Simulation summary

hafnium titanate (HfTiO4) (C2/m), neutral hafnium vacancy (VHf), 36-atom simulation cell / PBEsol / calculated widest DOS gap near the Fermi level EF: 1.880 eV / calculated ε(lowest unoccupied) − ε(highest occupied): 0.107 eV [experiment: HfTiO4 (orthorhombic, Pbcn): optical gap = 3.42 eV (nanostructure, nanocrystalline sputtered film, allowed indirect transition, optical transmission)]
HfTiZr2O8 (I-42m), vanadium on the hafnium site, 1 in every 5 substituted / r²SCAN / calculated widest DOS gap near the Fermi level EF: 1.350 eV / calculated ε(lowest unoccupied) − ε(highest occupied): 1.350 eV
Bi2FeAlO6 (R3) / r²SCAN (remark: not the ground state) / calculated widest DOS gap near the Fermi level EF: 1.765 eV / calculated ε(lowest unoccupied) − ε(highest occupied): 1.765 eV
α-BIBO, neutral fluorine interstitial defect (F_i), 30-atom simulation cell / PBE (remark: doubtful: the moment doesn't fit the electron count, so bands are partly filled on this k-mesh) / calculated widest DOS gap near the Fermi level EF: 3.969 eV / calculated ε(lowest unoccupied) − ε(highest occupied): 0.000 eV [experiment: undoped BiB3O6 (C2): band gap = 4.55 eV (single crystal)]
cesium hexachloroplatinate(IV) (Cs2PtCl6) (Fm-3m), neutral platinum vacancy (VPt), 36-atom simulation cell / HSE06@PBE (remark: doubtful) / calculated widest DOS gap near the Fermi level EF: 1.888 eV [experiment: undoped Cs2PtCl6 (Fm-3m): optical gap = 2.16 eV (powder)]
InGaAlN3 (P3m1) / HSE06@PBE / calculated widest DOS gap near the Fermi level EF: 1.555 eV / calculated ε(lowest unoccupied) − ε(highest occupied): 1.555 eV
GeMgSSe (Pmm2), Sb substituting for Ge, 1 in 8 / mBJ (remark: doubtful: the k-points may have missed a band edge, or a crossing of bands) / calculated widest DOS gap near the Fermi level EF: 0.389 eV
Li2HfMoO6 (R3) / MS2 / calculated widest DOS gap near the Fermi level EF: 2.689 eV / calculated ε(lowest unoccupied) − ε(highest occupied): 2.689 eV
Sr2GaTaO6 (I4/m), neutral O vacancy (6-fold site), 30-atom cell / HSE06@PBE / calculated widest DOS gap near the Fermi level EF: 3.294 eV / calculated ε(lowest unoccupied) − ε(highest occupied): 3.294 eV
Hf3TiS4Se4 (P3m1), neutral sulfur antisite on the selenium site (SSe) (site 1 of 4), 48-atom simulation cell / r²SCAN / calculated widest DOS gap near the Fermi level EF: 0.370 eV / calculated ε(lowest unoccupied) − ε(highest occupied): 0.370 eV
indium monobromide (InBr) (Cmcm), sulfur on the bromine site (SBr), with 25% sulfur / rev-vdW-DF2 / calculated widest DOS gap near the Fermi level EF: 0.433 eV / calculated ε(lowest unoccupied) − ε(highest occupied): 0.000 eV [experiment: InBr (Cmcm): band gap = 2.13 eV (an indirect exciton gap, at 2 K, by wavelength-modulated absorption, on a single crystal)]
In2PAs (R3m), neutral arsenic antisite on the indium site (AsIn) (next to 1 As and 3 P), 28-atom simulation cell / HSE06 / calculated widest DOS gap near the Fermi level EF: 0.995 eV / calculated ε(lowest unoccupied) − ε(highest occupied): 0.995 eV
HfSSe (P-3m1) / HSE06@PBE / calculated widest DOS gap near the Fermi level EF: 0.946 eV / calculated ε(lowest unoccupied) − ε(highest occupied): 0.946 eV
Al3AsSb2 (Cm), neutral aluminum antisite on the arsenic site (AlAs), 30-atom simulation cell / PBEsol / calculated widest DOS gap near the Fermi level EF: 0.593 eV / calculated ε(lowest unoccupied) − ε(highest occupied): 0.000 eV
Ga3AlP3As (R3m) / PBE+D3(BJ) / calculated widest DOS gap near the Fermi level EF: 1.441 eV / calculated ε(lowest unoccupied) − ε(highest occupied): 1.441 eV
tetragonal TlInSe2 (I4/mcm), Zn substituting for In, 1 in 8 / PBEsol / calculated widest DOS gap near the Fermi level EF: 0.276 eV / calculated ε(lowest unoccupied) − ε(highest occupied): 0.000 eV [experiment: undoped TlInSe2 (I4/mcm): band gap = 1.22 eV (single crystal, 300 K, indirect)]
calcium difluoride (CaF2) (I4/mmm), neutral copper interstitial defect (Cu_i), 24-atom simulation cell, +1% equibiaxial strain parallel to (001) / PBE+D4 / calculated widest DOS gap near the Fermi level EF: 1.869 eV / calculated ε(lowest unoccupied) − ε(highest occupied): 0.348 eV [experiment: undoped CaF2 (Fm-3m): band gap = 12.0 eV (approximate value)]
C-type yttrium sesquioxide, neutral yttrium vacancy (VY) (site 1 of 2), 40-atom simulation cell / PBE / calculated widest DOS gap near the Fermi level EF: 4.058 eV / calculated ε(lowest unoccupied) − ε(highest occupied): 0.000 eV [experiment: undoped Y2O3 (cubic, Ia-3): band gap = 5.6 eV]
Mg2Zn3S5 (R3m), lithium on the magnesium site (LiMg) (site 2 of 2), 1 in every 8 substituted / PBEsol / calculated widest DOS gap near the Fermi level EF: 2.309 eV / calculated ε(lowest unoccupied) − ε(highest occupied): 0.000 eV
moly disulfide (MoS2), niobium on the molybdenum site (NbMo) in a sheet, 1 in every 12 substituted / HSE06 / calculated widest DOS gap near the Fermi level EF: 1.463 eV / calculated ε(lowest unoccupied) − ε(highest occupied): 0.341 eV / largest local spin magnetic moment μ_spin: 0.099 Bohr magnetons
pre-perovskite lead(II) titanate (I4/m), indium on the lead site (InPb), 1 in every 8 substituted / PBEsol / calculated widest DOS gap near the Fermi level EF: 1.204 eV / calculated ε(lowest unoccupied) − ε(highest occupied): 0.468 eV
elpasolite Rb2KGaF6, cesium on the potassium site (CsK), 1 in every 4 substituted / PBE0@PBE / calculated widest DOS gap near the Fermi level EF: 8.686 eV / calculated ε(lowest unoccupied) − ε(highest occupied): 8.686 eV
rubidium tetrachloroplatinate(II) (Rb2PtCl4) (P4/mmm), gold on the platinum site (AuPt), 1 in every 4 substituted / HSEsol (remark: doubtful) / calculated widest DOS gap near the Fermi level EF: 1.641 eV
cobaltous carbonate (CoCO3) (R-3c) / PBE / calculated widest DOS gap near the Fermi level EF: 0.975 eV / calculated ε(lowest unoccupied) − ε(highest occupied): 0.486 eV
GeSi2N4 (Pm) / HSE06@PBE / calculated widest DOS gap near the Fermi level EF: 5.106 eV / calculated ε(lowest unoccupied) − ε(highest occupied): 5.106 eV
GaAlSb2 (R3m), neutral gallium vacancy (VGa), 28-atom simulation cell / PBEsol / calculated widest DOS gap near the Fermi level EF: 0.298 eV / calculated ε(lowest unoccupied) − ε(highest occupied): 0.000 eV
zinc-blende cadmium(II) telluride (F-43m), aluminum on the cadmium site (AlCd), 1 in every 16 substituted / PBEsol / calculated widest DOS gap near the Fermi level EF: 0.614 eV / calculated ε(lowest unoccupied) − ε(highest occupied): 0.000 eV [experiment: undoped CdTe (sphalerite, F-43m): band gap = 1.5 eV (at Γ)]
zinc orthosilicate (Zn2SiO4) (I-42d), neutral copper interstitial defect (Cu_i), 28-atom simulation cell / rev-vdW-DF2 / calculated widest DOS gap near the Fermi level EF: 1.529 eV / calculated ε(lowest unoccupied) − ε(highest occupied): 0.000 eV [experiment: undoped Zn2SiO4 (willemite, R-3): band gap = 5.4 eV]
Mg2Zn3O5 (R3m), manganese on the zinc site (MnZn) (site 3 of 3), with 11.1% manganese / r2SCAN+rVV10 / calculated widest DOS gap near the Fermi level EF: 0.596 eV / calculated ε(lowest unoccupied) − ε(highest occupied): 0.430 eV [experiment: Zn0.6Mg0.4O (alloy, wurtzite, P63mc): optical gap = 4.35 eV (film, 298 K, approximate, excitonic absorption edge, barrier layers, optical transmittance)]
WMoSe3Te (P3m1) / HSE06 (remark: doubtful: the step to a band edge, which was taken from another method's bands, may not hold here) / calculated widest DOS gap near the Fermi level EF: 1.243 eV / calculated ε(lowest unoccupied) − ε(highest occupied): 1.243 eV
WMoS2Se2 (Cm), neutral W vacancy, 36-atom cell / PBE / calculated widest DOS gap near the Fermi level EF: 0.473 eV / calculated ε(lowest unoccupied) − ε(highest occupied): 0.000 eV [experiment: WMoS2Se2 (alloy, P63/mmc): optical gap = 1.74 eV (nanostructure, UV-Vis absorbance)]
Ga6P5As (Pm), lead on the gallium site (PbGa) (site 3 of 6), 1 in every 12 substituted / PW91 (remark: doubtful) / calculated widest DOS gap near the Fermi level EF: 0.373 eV